According to DFT (r2SCAN), MoNb7C8 (#225) has a cell volume per atom of 11 Å³/atom.
At the hybrid DFT (HSE06) level, Cs2I4O11 (P1) shows a cell volume per atom of 20 Å³/atom. Measurements on Cs2I4O11 (P21/c) find a volume of 19.29 Å³/atom (293 K, diffraction).